Calculated properties

C20H12N4NiS8 (space group P-1)
functional: rVV10
volume: 12 Å³/atom
experimental value: volume = 13.13 Å³/atom (293 K, diffraction)

Hf5Cd3 (space group P4/mmm)
functional: DFT-r2SCAN
mean distance to the nearest neighbour: 3.064 Å
lattice constant a: 3.083 Å
lattice constant c: 17.94 Å
mean distance from the Cd site to its first shell of neighbours: 3.118 Å